Task: estimate the HISS result for NbRh2Zn (P4/mmm, no. 123).
Answer: theoretical band gap 0.00 eV

Q: What does r²SCAN0 give for Ga2AlAs3 (P3m1)?
A: The theoretical Eg^dir is 2.549 eV.

Q: What does MS2 give for SrGeSSe (P4/mmm)?
A: The electron band mass is 0.18 mₑ.

Q: What does HSE06+BSE give for HfZrO4 (P-4m2) (at 10 GPa)?
A: The binding energy of the lowest zero-momentum exciton is 0.392 eV, the optical gap (lowest bright exciton) is 5.385 eV and the real part of the complex refractive index at 589 nm with excitonic effects is 2.340.

Q: What does rSCAN give for AlB2-type ScZn2 (biaxially strained by -1% in the (0001) plane)?
A: The N(E) within ~0.2 eV of EF is 0.565 states/eV per atom and the mean Fermi velocity ⟨vF⟩ is 5.508 10⁵ m/s.

Task: estimate the DFT-PBEsol result for RbSr2O6I (R-3, no. 148).
Answer: average volume per atom 16.4 Å³/atom

Task: estimate the DFT-r2SCAN result for CaRhZn2 (R3m, no. 160) (with the lattice vectors of CaAgZn2).
Answer: product of resistivity and electron mean free path in the ab plane 11.16 10⁻¹⁶ Ω m² and c-axis resistivity–mean free path product 27.11 10⁻¹⁶ Ω m²

Task: estimate the DFT-PBEsol result for Hf2Pd2LiAg (Amm2) (remark: without LO-TO splitting).
Answer: highest optical phonon frequency at Γ 468 cm⁻¹

Task: estimate the DFT-r2SCAN result for ordered Cd0.75Hg0.25S0.25Se0.5Te0.25 (Cm, no. 8).
Answer: electron band mass 0.07 mₑ

Task: estimate the SCAN result for SrMg2As2 (I4/mmm, no. 139).
Answer: strong-absorption onset (α = 10 μm⁻¹) 2.332 eV, reflectance at 589 nm 34.79 %, 589 nm refractive index 3.869, 589 nm extinction coefficient 0.163, 193 nm refractive index 1.090 and 193 nm extinction coefficient 2.168

Task: estimate the DFT-HSE06 result for orthorhombic yttrium indate (biaxially strained by +0.8% in the (010) plane).
Answer: theoretical band gap 4.23 eV
Experiment gives unstrained YInO3 (P63cm) a band gap of 3.8 eV (powder, diffuse reflectance edge).

Task: estimate the r²SCAN+rVV10 result for CrNi2 (Immm, no. 71) (with the lattice vectors of MoNi2).
Answer: N(E) within ~0.2 eV of EF 0.989 states/eV per atom and mean Fermi velocity ⟨vF⟩ 2.683 10⁵ m/s

Task: estimate the DFT-r2SCAN result for ordered PbS0.5Se0.5 (C2/m, no. 12) (biaxially strained by -1% in the (001) plane).
Answer: lattice parameter along the a axis 14.11 angstrom, length of lattice vector b 4.253 angstrom, lattice parameter c 7.504 angstrom, mass density 7.880 g/cm^3, mean nearest-neighbor separation 3.003 angstrom and shortest S–X distance (X in the first shell) 2.979 angstrom

Task: estimate the DFT-HSE06 result for CuAgHgSnS4 (I-4, no. 82).
Answer: reciprocal of the direction-averaged inverse hole effective mass 0.327 mₑ and energy of mixing ΔE_mix (reference states: Cu2HgSnS4 and Ag2HgSnS4, both in space group I-42m) 1.598 meV/atom

Q: What does rSCAN give for Al2Se2Te (I4_1md, no. 109) (-3% uniaxial deformation along [100])?
A: The average volume per atom is 28.3 Å³/atom.

Task: estimate the r²SCAN+rVV10 result for Sr2TaO4 (I4/mmm, no. 139) (at 2 gigapascals).
Answer: average volume per atom 14.2 Å³/atom

Task: estimate the OFR2 result for Cs2OsO2F4 (C2/m, no. 12) (+2.4% uniaxial deformation along [001]).
Answer: theoretical Eg^dir 1.275 eV

Task: estimate the WC result for RbNa2BN2 (I4/mmm).
Answer: ΔEf -0.53 eV atom⁻¹

Task: estimate the DFT-PBEsol result for rock-salt TiC (Fm-3m) (-0.75% uniaxial strain along [001]).
Answer: intrinsic resistivity at 300 K 12.2 μΩ-cm
In the lab, unstrained TiC (cubic (A1), Fm-3m) shows a resistivity of 68 μΩ cm.

Q: What does DFT-r2SCAN give for W3Nb (Pmm2, no. 25)?
A: The ΔEf is 0.14 eV atom⁻¹.

Q: What does DFT-PBEsol give for Cs2AgRhCl6 (Fm-3m) (remark: without LO-TO splitting)?
A: The highest optical phonon frequency at Γ is 303 cm⁻¹.

Q: What does r²SCAN+D3(BJ) give for NICl (P-1, no. 2)?
A: The ω_max(Γ) of the simulation cell is 2400 cm⁻¹.

Task: estimate the DFT (LDA) result for ordered TaWSe3Te0.5S0.5 (Cm, no. 8) (remark: doubtful: it includes the strain energy of another functional's geometry).
Answer: energy of mixing ΔE_mix (reference states: TaWSe3Te and TaWSe3S, both in space group Pm) 0.020 meV/atom

Task: estimate the MACE-MPA-0+D3(BJ) (machine-learned potential) result for Cs2SrMg2S4 (C2/m) (-1.6% biaxial strain in the (001) plane) (remark: without LO-TO splitting).
Answer: highest optical phonon frequency at Γ 365 cm⁻¹

Q: What does SevenNet-l3i5 (machine-learned potential) give for Ti2HfRh3 (P4/mmm)?
A: The average volume per atom is 15.9 Å³/atom.

Task: estimate the DFT (LDA) result for ordered In0.2Al0.8P0.8Sb0.2 (R3m, no. 160).
Answer: ΔEf -0.43 eV atom⁻¹

Task: estimate the DFT-r2SCAN result for ordered Cs0.5Rb0.5SnBr3 (R32, no. 155) (remark: doubtful: the cell and its end members may not have kept one structure).
Answer: energy of mixing ΔE_mix (reference states: CsSnBr3 and RbSnBr3, both in space group R-3c) 1.608 meV/atom

Q: What does DFT-PBEsol give for CaLiBi (I4/mmm)?
A: The elastic constant C33 is 70.65 GPa, the elastic constant C44 is 14.23 GPa, the Poisson's ratio νH in the Hill approximation is 0.254, the polycrystalline longitudinal sound velocity is 3.344 km/s, the polycrystalline transverse sound velocity is 1.921 km/s and the elastic Debye temperature θD is 212.0 K.

Q: What does DFT (LDA) give for Ru2Al3 (I4/mmm, no. 139) (+2% strain along [100], no Poisson relaxation)?
A: The N(E) within ~0.2 eV of EF is 0.273 states/eV per atom, the strain energy per atom is 5.600 meV/atom and the stress along the uniaxial loading direction (positive for tension) is 6.714 GPa.

Task: estimate the DFT-r2SCAN result for chalcostibite copper antimony disulphide (biaxially strained by -1% in the (001) plane).
Answer: lowest zone-centre optic mode frequency (negative when imaginary) 34.93 cm⁻¹, κl,avg (300 K) 3.344 W/m·K and average lattice thermal conductivity of the isotopically pure crystal at 300 K 3.354 W/m·K
In the lab, unstrained CuSbS2 (Pnma) shows a thermal conductivity of 1.5 W/(m K) (300 K).

Q: What does DFT-r2SCAN give for LaY2Cu3O6 (C2/m, no. 12)?
A: The ΔEf is -2.60 eV atom⁻¹.

Q: What does DFT-r2SCAN give for TaNbCo2Si2 (P-4m2) (+1.5% biaxial strain in the (001) plane)?
A: The lattice parameter along the a axis is 4.016 angstrom, the lattice parameter c is 5.540 angstrom, the mass density is 8.325 g/cm^3, the mean nearest-neighbor separation is 2.439 angstrom, the shortest Ta–X distance (X in the first shell) is 2.440 angstrom and the first-shell Ta bond distance (max.) is 2.440 angstrom.